## MgZn2S3 (Cmc21), (100) surface, 11.6 Å film
DFT (PBEsol) results
calculated energy gap: 2.87 eV

## intermetallic YCoAl₂(001) surface (Cmcm, No. 63), 14.0 Å film
HSE06 hybrid DFT results
D(E) averaged from about 0.2 eV below to about 0.2 eV above EF: 0.474 states/eV per atom

## Sn₂Si₅C₂Ge₅ (P1, No. 1), neutral Ge_Sn defect (next to 4 Ge), 28-atom cell, from the pure elements
SOGGA results
remark: doubtful: it includes the strain energy of another functional's geometry
energy of formation: -0.39 eV

## In₆TeO₁₂ (R3̄, No. 148), S_O defect (2-fold site), 4.17% S
r2SCAN meta-GGA results
median optical transition energy E_med: 8.432 eV

## magnesium nickel rhodium phosphide (Mg₅NiRh₅P) (C2/m, No. 12), close pair
mBEEF results
remark: doubtful: it includes the strain energy of another functional's geometry
defect–defect interaction energy (negative if attractive): 0.117 eV

## barium europium iron oxide (BaEuFe₂O₅) (P4/mmm, No. 123), neutral V_O defect (site 2 of 2), 36-atom cell
r2SCAN meta-GGA results
remark: not the ground state
D(E) averaged from about 0.4 eV below to about 0.4 eV above EF: 0.432 states/eV per atom
spin polarisation near the Fermi level: 1.56 %
total magnetization of the cell: 60.53 μ_B
maximum spin magnetic moment on a single atom: 6.354 μ_B

## YGa5Al (P4/mmm), Ca substituting for Y, 16.7% Ca
r2SCAN meta-GGA results
⟨dNN⟩ (dopant site, 14-fold coordination): 3.102 Å
change in average atomic volume: -0.163 %

## vanadium molybdenum gallium carbide (VMo₃Ga₂C₂) (P3m1, No. 156), neutral Vac_C defect (next to 6 Mo), 32-atom cell
N12 results
D(E) averaged from about 0.4 eV below to about 0.4 eV above EF: 0.580 states/eV per atom

## YAuCuSi2 (I-4m2), (100) surface, 6.1 Å film
r2SCAN meta-GGA results
average nearest-neighbor distance ⟨dNN⟩: 2.514 Å
vertical distance between the film's topmost and bottommost nuclei: 4.513 Å
shortest nearest-neighbor distance: 2.342 Å

## magnesium cadmium sulfide (MgCd₅S₆) (P3m1, No. 156), Te_S defect (site 2 of 6), 1 in 18
HSE06 hybrid DFT results
calculated width of the largest electronic gap close to EF: 2.037 eV
calculated energy gap between occupied and unoccupied states: 2.037 eV

## Ba₉Ge₄O (C2/m, No. 12), neutral V_Ge defect, 28-atom cell
r2SCAN meta-GGA results
mean outward displacement of first-shell atoms from the defect site: 0.118 Å
maximum atomic displacement in the host lattice: 0.466 Å

## francium copper chloride (FrCuCl₃) (C2/c, No. 15), neutral V_Fr defect, 30-atom cell, from the pure elements
HSE06 hybrid DFT results
remark: doubtful: it includes the strain energy of another functional's geometry
energy of formation: 5.58 eV

## Sr3Ta2O7 (I4/mmm)
DFT (PBEsol) results
D(E) averaged from about 0.4 eV below to about 0.4 eV above EF: 0.218 states/eV per atom

## stannite copper zinc germanium sulfide, Cd_Ge defect, 1 in 4
DD-RSH-CAM results
calculated width of the largest electronic gap close to EF: 1.440 eV
calculated energy gap between occupied and unoccupied states: 0.000 eV
experiment: undoped Cu2ZnGeS4 (stannite, I-42m): band gap 2.25 eV (300 K, direct)

## cobalt aluminum germanide (Co₆Al₅Ge) (Cmmm, No. 65), Cu_Co defect (14-fold site), 16.7% Cu
DFT (PBEsol) results
D(E) averaged from about 0.4 eV below to about 0.4 eV above EF: 0.549 states/eV per atom
spin polarisation near the Fermi level: 7.01 %
total magnetization of the cell: 1.299 μ_B
maximum spin magnetic moment on a single atom: 0.445 μ_B

## WSn₃S₅Se₃ (Cm, No. 8), neutral Wᵢ defect, 24-atom cell
rev-vdW-DF2 results
D(E) averaged from about 0.4 eV below to about 0.4 eV above EF: 0.315 states/eV per atom

## Sn₅Ge₉Si₂ (Cm, No. 8), neutral V_Sn defect (site 2 of 5), 48-atom cell
r2SCAN meta-GGA results
mean outward displacement of first-shell atoms from the defect site: -0.573 Å
maximum atomic displacement in the host lattice: 0.593 Å

## SnGeS₃ (P2₁/c, No. 14)
HSE06@PBE results
calculated energy gap: 2.14 eV
experiment: band gap 2.23 eV

## MgPdGa (Pnma), (100) surface, 11.6 Å film
r2SCAN meta-GGA results
work function: 3.77 eV

## scandium aluminum nitride (Sc₄Al₃N₇) (Cm, No. 8), S_N defect (site 4 of 7), 1 in 21
DFT (PBEsol) results
remark: doubtful
energy of substitution: 2.04 eV

## tin palladium telluride (SnPd₇Te₈) (Cm, No. 8), far pair
HSEsol results
D(E) averaged from about 0.4 eV below to about 0.4 eV above EF: 0.457 states/eV per atom

## intermetallic PtPd₃(112̄0) surface (P6̄m2, No. 187), 6.8 Å film
HSE06 hybrid DFT results
D(E) averaged from about 0.2 eV below to about 0.2 eV above EF: 1.098 states/eV per atom

## cesium rubidium oxide (CsRbO) (R3m, No. 160), (112̄0) slab, 4.1 Å film
r2SCAN meta-GGA results
EA: 0.92 eV

## In2Te5 (C2/m), sheet, 2 layers
r2SCAN+D3(BJ)-ATM results
EA: 3.99 eV

## Nb2Mo3 (C2/m), (100) surface, 19.4 Å film
PET-OMat-S (machine-learned potential) results
surface formation energy: 2.53 J/m^2

## Zr4NiCu (P4/mcc), neutral Zr vacancy, 24-atom cell, from the pure elements
r2SCAN+SOC results
remark: doubtful: it includes the strain energy of another functional's geometry
energy of formation: 2.49 eV

## potassium sodium niobate (KNaNb₂O₆) (Pm, No. 6), Cl_O defect (site 1 of 6), 1 in 24
DFT-LDA results
remark: doubtful: it includes the strain energy of another functional's geometry
energy of substitution: 2.32 eV

## full-Heusler Co₂FeAl, Ga_Co defect, 1 in 16
r2SCAN meta-GGA results
D(E) averaged from about 0.4 eV below to about 0.4 eV above EF: 0.343 states/eV per atom
spin polarisation near the Fermi level: 2.86 %
total magnetization of the cell: 40.52 μ_B
maximum spin magnetic moment on a single atom: 2.995 μ_B

## intermetallic Ni₃Sn₄(101̄1) surface (R3̄m, No. 166), 10.5 Å film
DFT-LDA results
D(E) averaged from about 0.2 eV below to about 0.2 eV above EF: 0.557 states/eV per atom

## GdZnAsO(100) surface (P4/nmm, No. 129), 7.9 Å film
DFT (PBEsol) results
surface formation energy: 0.99 J/m^2

## intermetallic Nb₅WMn₄(110) surface (P4/mmm, No. 123), 4.3 Å film
HSE06 hybrid DFT results
remark: doubtful: it includes the strain energy of another functional's geometry
surface formation energy: 3.15 J/m^2

## intermetallic NbFeNi₂ (I4/mmm, No. 139)
PBEsol+SOC results
calculated energy gap: 0.00 eV